Simulation summary

Compound & Space group & Case & experimental value & Functional & Remark & Result \\
\hline
ordered Sn$_{0.5}$Si$_{0.5}$O$_{2}$ & Pmn2$_{1}$ & (100) facet, t$_{film}$ = 4.5 Å & - & rigid-ion Morse (force field) & - & surface energy γ 2.11 J m⁻² \\
ordered W$_{0.6}$Mo$_{0.4}$Si$_{2}$ & Fmmm & - & - & DFT (PBE) & - & mean atomic volume 13.6 Å³/atom \\
ReMoS$_{4}$ & Cm & - & - & PBE+D3(BJ) & - & calculated band gap 0.00 eV \\
ordered Zr$_{0.5}$Ti$_{0.5}$SiN$_{2}$O & P1 & - & - & DFT (PBEsol) & doubtful: the cell and its end members may not have kept one structure & alloy formation enthalpy from the Cc parent compounds TiSiN$_{2}$O and ZrSiN$_{2}$O 11.17 meV/atom \\
lithium iodide (LiI) & - & (110)-oriented film, t ≈ 11 Å, outermost I atoms replaced with Br & - & PBE+D3(BJ)+SOC & - & calculated E$_{g}$ (direct) 3.277 eV \\
Sn$_{2}$Au$_{7}$Rb$_{3}$Cs & R3m & - & - & PET-OMat-S (machine-learned potential) & - & E$_{form}$ -0.38 eV atom⁻¹ \\
ordered Hf$_{0.5}$Ti$_{0.5}$C & R$\bar{3}$m & - & - & DFT (PBEsol) & - & density of states within about 0.2 eV of the Fermi energy 0.149 states/eV per atom \\
ordered Sc$_{0.75}$In$_{0.25}$N & Fmmm & neutral vacancy on the In sublattice, 32-atom supercell, elemental reference states & - & DFT (PBE) & - & defect formation energy 4.37 eV \\
Ta2VC3 & Immm & (010) surface, 4.4 Å film & - & optB88-vdW & - & density of states within about 0.2 eV of the Fermi energy 0.456 states/eV per atom \\
PtTe & R$\bar{3}$m & neutral interstitial Te, 28-site supercell & - & DFT (PBEsol) & - & density of states within about 0.4 eV of the Fermi energy 0.436 states/eV per atom \\
Pt4NiPdSi3 & Pm & - & - & PET-OMat-S (machine-learned potential) & - & compression modulus 185 GPa \\
ordered Ga$_{0.5}$Al$_{0.5}$N & Pmn2$_{1}$ & (100) facet, t$_{film}$ = 6.3 Å & - & DFT (LDA) & - & ionization potential (IP) 6.15 eV \\
NbTiB$_{4}$ & P6/mmm & - & - & DFT (PBEsol) & - & density of states within about 0.4 eV of the Fermi energy 0.249 states/eV per atom \\
MoTaSe$_{4}$ & Cm & freestanding sheet, 2L & - & PBE+D3(BJ) & - & vacuum work function 5.43 eV \\
B2 cobalt monoaluminide & Pm$\bar{3}$m & (110) facet, t$_{film}$ = 10.1 Å & - & DFT (PBE) & - & density of states within about 0.2 eV of the Fermi energy 0.590 states/eV per atom \\
GaTlSeTe & P3m1 & freestanding sheet, 1 layer thick & - & DFT (LDA) & doubtful & ionization potential (IP) 5.37 eV \\
ordered Ta$_{0.8}$Nb$_{0.2}$C & R$\bar{3}$m & - & - & DFT (LDA) & - & density of states within about 0.4 eV of the Fermi energy 0.324 states/eV per atom \\
In2GaSbAs2 & P3m1 & - & - & DFT (r2SCAN) & - & lattice constant a 4.324 Å; c-axis lattice parameter 21.27 Å \\
Be₃ZnSTeSe₂ & Cm & - & - & PBEsol+D3(BJ)+U & - & mean atomic volume 18.1 Å³/atom \\
InNi$_{2}$La$_{2}$ & P4/mbm & (100) facet, t$_{film}$ = 11.3 Å & - & DFT (r2SCAN) & doubtful: it includes the strain energy of another functional's geometry & surface energy γ 1.11 J m⁻² \\
WVS4 & P-6m2 & neutral S vacancy (next to 3 W), 24-atom cell & - & PBE+D3(BJ) & - & density of states within about 0.4 eV of the Fermi energy 0.343 states/eV per atom; spin polarization near E$_{F}$ -21.42 %; total spin magnetic moment of the cell 3.09 μB; maximum local spin moment 0.634 μB \\
CdSnP2 & P3m1 & (11-20) surface, 6.2 Å film & - & DFT (PBEsol) & - & mean nearest-neighbour distance 2.474 Å; separation of the film's two opposite outermost atomic planes 4.725 Å; shortest interatomic distance 2.401 Å \\
B$_{2}$NP & R3m & (11$\bar{2}$0) facet, t$_{film}$ = 7.2 Å & - & DFT (LDA) & - & conduction band minimum below the vacuum level 5.09 eV \\
W2MoN3 & P1 & - & - & DFT (PBE) & - & density of states within about 0.4 eV of the Fermi energy 0.545 states/eV per atom \\
NiRuGeSi & Pmn2$_{1}$ & - & - & DFT (PBEsol) & - & E$_{form}$ -0.50 eV atom⁻¹ \\
ZrAsPS$_{6}$ & Pm & - & - & DFT (r2SCAN) & - & mean atomic volume 26.2 Å³/atom \\
RbLaS₂ & #166 & Lu_La center, 1/7 substitution & - & PET-OMat-S (machine-learned potential) & - & substitution energy 0.42 eV \\
Li3LaCSe & P3m1 & (11-20) surface, 8.1 Å film & - & DFT (PBEsol) & doubtful: it includes the strain energy of another functional's geometry & surface energy γ 0.61 J m⁻² \\
PdNa$_{2}$H$_{4}$ & I4/mmm & - & - & DFT (PBEsol) & - & lattice constant a 5.253 Å; c-axis lattice parameter 6.528 Å; crystallographic density D$_{x}$ 2.884 g/cm3; mean nearest-neighbour distance 1.883 Å; average distance from Na to its 8 nearest neighbors 2.482 Å \\
TiRu2Al & P4/mmm & - & - & DFT (LDA) & doubtful: the average over energy may be far from the value at the Fermi level itself, and can even change the other way & density of states within about 0.4 eV of the Fermi energy 0.546 states/eV per atom \\
indium(II) sulfide (InS) & P6$_{3}$/mmc & - & InS (Pnnm): volume = 23.29 Å³/atom (diffraction) & PET-OMAD-S+D3(BJ) (machine-learned potential) & - & mean atomic volume 24.7 Å³/atom \\
TaN & - & (11-20) film, about 7 Å thick & - & DFT (PBE) & - & vacuum work function 4.00 eV \\